Computed values

Crystal  Symmetry  System  Method  Remark  Result  experiment
Ti2S  P6_3/mmc  same cell size and shape as Hf2S  GGA-PBEsol  -  lowest zone-centre optic mode frequency (negative when imaginary) 84.67 1/cm  -
InGa2AsBi2  I-4m2  -  PET-MAD-S 1.6 (machine-learned potential)  metallic, and in good metals electrons carry most of the heat; the lattice part leaves out scattering by electrons, so may be too high  lowest zone-centre optic mode frequency (negative when imaginary) 34.38 1/cm; direction-averaged lattice contribution to the thermal conductivity at 300 K 4.758 W/mK; lattice contribution to the thermal conductivity normal to the c axis at 300 K 5.398 W/mK; mean phonon thermal conductivity κ_ph at 300 K, excluding phonon-isotope scattering 4.779 W/mK  -
LiAgB2Se4  I-4  -  HSE  -  lowest zone-centre optic mode frequency (negative when imaginary) 59.58 1/cm  -
BaPdGe3  I4mm  at 2 GPa  MACE-MPA-0 (machine-learned potential)  -  lowest zone-centre optic mode frequency (negative when imaginary) 84.82 1/cm  -
LiCuGa2Se4  I-42m  uniaxial strain ∥ [100]: +1%, transverse dimensions constant  HSE  -  lowest zone-centre optic mode frequency (negative when imaginary) 72.52 1/cm  -
CS2  Cmce  at 1.5 GPa  PET-OMAD-S+D3(BJ) (machine-learned potential)  doubtful: it relaxed to a cell whose proportions differ from the given one's by over 8%  lowest zone-centre optic mode frequency (negative when imaginary) 53.59 1/cm  -
NiAs-type SnCu  -  biaxially strained by -1.2% in the (10-10) plane  GGA-PBEsol  -  lowest zone-centre optic mode frequency (negative when imaginary) 117.4 1/cm  -
AlGeSe  R-3m  -  rev-vdW-DF2  -  lowest zone-centre optic mode frequency (negative when imaginary) 42.81 1/cm  -
La3SeS2  P-3m1  -  PET-OMAD-S (machine-learned potential)  -  lowest zone-centre optic mode frequency (negative when imaginary) 78.19 1/cm  -
Zr2RuSi2  Immm  +0.5% uniaxial strain along [001]  HSE  -  lowest zone-centre optic mode frequency (negative when imaginary) 149.2 1/cm  -
In7N3Sb4  R3  4 GPa  GGA-PBEsol  -  lowest zone-centre optic mode frequency (negative when imaginary) 33.34 1/cm  -
InWN3  R3c  on the lattice of YWN3  r²SCAN  -  lowest zone-centre optic mode frequency (negative when imaginary) 117.9 1/cm; average high-frequency dielectric constant 10.81; orientationally averaged refractive index in the long-wavelength limit 3.288; optical birefringence (extraordinary minus ordinary) -0.706  -
BaSeCl  Immm  -  SevenNet-0 (machine-learned potential)  -  lowest zone-centre optic mode frequency (negative when imaginary) 41.16 1/cm  -
LiAlTe2O8  C2/m  -  GGA-PBEsol  -  lowest zone-centre optic mode frequency (negative when imaginary) 86.95 1/cm; average high-frequency dielectric constant 3.774; orientationally averaged refractive index in the long-wavelength limit 1.943  -
Al5N3P2  R3m  -  GGA-PBEsol  -  lowest zone-centre optic mode frequency (negative when imaginary) 58.28 1/cm  -
β-gallium selenide  P6_3/mmc  -  r²SCAN+D3(BJ)  -  lowest zone-centre optic mode frequency (negative when imaginary) 18.30 1/cm; direction-averaged lattice contribution to the thermal conductivity at 300 K 16.99 W/mK; lattice contribution to the thermal conductivity normal to the c axis at 300 K 24.83 W/mK; mean phonon thermal conductivity κ_ph at 300 K, excluding phonon-isotope scattering 17.86 W/mK  GaSe (P-6m2): thermal conductivity = 16.2 W/(m K) (single crystal, in the basal plane, 300 K, read from curves of Guseinov & Rasulov 1966); GaSe (phase not stated): thermal conductivity = 9 W/(m K) (in the basal plane)